Crystal  Space group  Case  Functional  Remark  Computed E_g [eV]  experimental value
ZnGa2SeS3  Cm  -  HISS+SOC  -  3.23  -
cubic Al₃GaSb₄  P4̄3m  -  HSE  -  1.14  -
rhombohedral Sr₂PtAl  R3m  +1% uniaxial strain along [11-20]  r²SCAN  -  0.00  -
CaIn3Al  I4mm  at 2 GPa  HSE  -  0.00  -
triclinic AgZn₃InS₅  P1  at 3 GPa  HSE  -  2.57  -
Ga3AlP2N2  Amm2  -  HSE  -  0.41  -
tetragonal hafnium germanate  I4̄m2  on the lattice of HfSnO4  r²SCAN  -  2.65  -
ScGa2Al2N5  R3m  -1% biaxial strain in the (0001) plane  TASK  -  3.67  -
monoclinic MgCd₃TeS₂Se  Pm  -  HSE  -  1.85  -
trigonal Ga₃SbN₃As  P3m1  -  AM05  -  0.00  -
cubic BeHg₃S₄  P4̄3m  -  CAM-B3LYP  -  3.91  -
trigonal SrCaPt₂Ga₂  P3̄m1  -  HSE  -  0.00  -
Pb2Se3  R-3m  -  rVV10  -  0.00  -
rhombohedral BaCrF₆  R3̄m  -  r2SCAN+rVV10  doubtful: the run may have ended in a false, metastable or unconverged electronic or spin state  0.00  -
n = 2 Ruddlesden–Popper Sr₃Ti₂O₇  -  +0.75% shear strain between [100] and [001]  GW (G₀W₀@r2SCAN)  -  3.73  unstrained Sr3Ti2O7 (layered perovskite, I4/mmm): band gap 3.2 eV
L12 Pt3In  Pm-3m  -  HSE  -  0.00  band gap 0 eV (Cu3Au type, a metal, no gap)
tetragonal RbNaCaH₄  I4mm  -  HSE  -  4.05  -
rhombohedral Ca₄TeSe₃  R3̄m  -  RS-DDH  -  2.64  -
orthorhombic boron monosulfide  Fmm2  on the lattice of BSe  DD-RSH-CAM  -  3.06  unstrained BS (rhombohedral layered r-BS, R-3m): band gap 3.1 eV (powder, 300 K, UV-visible absorption spectroscopy)
tetragonal MgCu₂GeTe₄  I4̄2m  +3% biaxial strain in the (001) plane  B1WC  -  0.78  -
orthorhombic Sn₃ZnO₄  Amm2  -  DSH  -  1.52  -
orthorhombic Sc₃As₂S  Immm  -2% biaxial strain in the (100) plane  HSE  -  0.00  -
trigonal VTi₂SiC₄  P3m1  -  r²SCAN  -  0.00  -
orthorhombic Rh₃NiGa₂  Cmmm  -  HSE  -  0.00  -